r²SCANh gives demicheleite-(Cl) (bismuth thiochloride) (on the r2SCAN+rVV10 structure) a computed E$_g$^dir of 2.75 eV. Experimentally, BiSCl (Pnma) has a band gap of 1.89 eV (experimental value quoted from Springer Materials).

B3LYP gives lanthanum oxide bromide (LaOBr) in P4/nmm (remark: it relaxed far from the starting structure) a computed E$_g$^dir of 6.07 eV. Experimentally, LaOBr (P4/nmm) has a band gap of 5.35 eV (powder, diffuse reflectance).

PBE0 gives Y3Fe5O12 in Ia-3d a computed E$_g$^dir of 4.11 eV. In the lab, it shows a band gap of 2.8 eV.

PBE+D3 predicts that BeSO4 in I-4 has a computed E$_g$^dir of 7.26 eV.

r2SCAN predicts that hedenbergite (CaFeSi$_2$O$_6$) has a computed E$_g$^dir of 1.11 eV.

HSE06 predicts that cubic perovskite caesium tin chloride has a computed E$_g$^dir of 1.44 eV. As measured, it has an optical gap of 2.83 eV (at room temperature, by diffuse reflectance, on a powder).

QSGW with the vertex gives scheelite-type strontium molybdate(VI) (on the r2SCAN structure) a computed E$_g$^dir of 6.91 eV.

PBE+U predicts that iron(II) pyroborate (Fe$_2$B$_2$O$_5$) in P-1 has a computed E$_g$^dir of 3.11 eV. Experiment gives it a band gap of 3.6 eV (absorption edge from diffuse reflectance).

r²SCAN-L predicts that chalcopyrite silver thioaluminate has a computed E$_g$^dir of 2.31 eV. Experiment gives AgAlS2 (I-42d) a band gap of 3.13 eV (chalcopyrite).

G0W0@r²SCAN predicts that Er$_2$CdS$_4$ spinel (on the r2SCAN structure) (remark: 4f levels left out) has a computed E$_g$^dir of 2.71 eV. In experiments on it, the optical gap is 1.8 eV (spinel, approximate, optical absorption).

HSE06 gives NaInO2 in R-3m a computed E$_g$^dir of 3.68 eV. When it is measured, the band gap is 3.9 eV (rhombohedral delafossite, powder, diffuse reflectance spectroscopy).

BLYP predicts that AgBiP$_2$Se$_6$ in R-3 (remark: it relaxed far from the starting structure) has a computed E$_g$^dir of 1.45 eV. Measurements on it find a smallest direct gap of 1.67 eV (20 K, micro-thermoreflectance).

r2SCAN gives rhombohedral dibismuth tritelluride in R-3m a computed E$_g$^dir of 0.98 eV. Measurements on Bi2Te3 (R-3m) find a smallest direct gap of 0.18 eV.

LDA predicts that antifluorite dimagnesium germanide has a computed E$_g$^dir of 1.16 eV. Experimentally, it has a smallest direct gap of 1.64 eV (antifluorite, E0 transition at k = 0, tentative assignment, electroreflectance).

G0W0@r²SCAN predicts that InPS$_4$ in I-4 (on the r2SCAN structure) has a computed E$_g$^dir of 4.12 eV. Experiment gives InPS4 (I-4) a band gap of 3.44 eV.

B3LYP predicts that Sr5Nb4O15 in P-3c1 has a computed E$_g$^dir of 4.76 eV. Experimentally, it has a band gap of 4.04 eV (powder, diffuse reflectance onset).

vdW-DF3-opt2 gives beta-MgMoO4 in C2/m a computed E$_g$^dir of 3.67 eV. In the lab, it shows an optical gap of 4.97 eV (the energy at which the edge's Urbach tails converge, from 100 to 500 K, by optical absorption, on a single crystal).

B3LYP gives B1 sodium bromide a computed E$_g$^dir of 5.57 eV. Measurements on NaBr (Fm-3m) find a band gap of 7.1 eV.

HSE06+D3 gives BaSnS$_2$ in P2$_1$/c a computed E$_g$^dir of 2.50 eV. In the lab, it shows a band gap of 2.4 eV (monoclinic).

G0W0@HSE06 gives Cs2AgSbCl6 double perovskite in Fm-3m (on the r2SCAN+rVV10 structure) a computed E$_g$^dir of 4.15 eV.

SCAN predicts that orthorhombic indium orthovanadate has a computed E$_g$^dir of 3.60 eV.

HSEsol gives rock-salt nickelous oxide a computed E$_g$^dir of 4.87 eV. Measurements on NiO (R-3m) find a band gap of 4.0 eV (powder, O K-edge x-ray emission and absorption).

optB88-vdW gives SnGeS3 in P21/c a computed E$_g$^dir of 1.52 eV. In experiments on SnGeS3 (P21/c), the band gap is 2.23 eV.

r²SCAN0 gives germanium-I (on the r2SCAN structure) a computed E$_g$^dir of 1.50 eV.

evGW0 predicts that CsYZnSe$_3$ in Cmcm (on the r2SCAN+rVV10 structure) has a computed E$_g$^dir of 4.01 eV. In experiments on it, the optical gap is 2.41 eV (orthorhombic, (010) face).

r²SCANh gives zinc-blende gallium monoarsenide a computed E$_g$^dir of 1.49 eV. Measurements on it find a band gap of 1.42 eV (zincblende, 300 K, spectroscopic ellipsometry).

G0W0@HSE06 predicts that potassium fluoride (KF) in Fm-3m (on the r2SCAN structure) has a computed E$_g$^dir of 11.25 eV. When it is measured, the band gap is 10.7 eV (rocksalt).

r²SCAN+rVV10 predicts that zinc gallium oxide spinel has a computed E$_g$^dir of 3.42 eV.

mTASK gives NaYTe$_4$O$_{10}$ in P4$_2$/nbc (on the r2SCAN structure) a computed E$_g$^dir of 4.68 eV.

LC-ωPBE predicts that Bi$_{12}$TiO$_{20}$ in I23 (on the r2SCAN structure) has a computed E$_g$^dir of 8.77 eV.

r²SCANh predicts that Ag$_2$MoI$_4$O$_{14}$ in C2/c (on the r2SCAN structure) has a computed E$_g$^dir of 3.03 eV.

HSE06, corrected for spin-orbit coupling gives Sr$_2$Bi$_2$O$_5$ in Pnma a computed E$_g$^dir of 3.29 eV.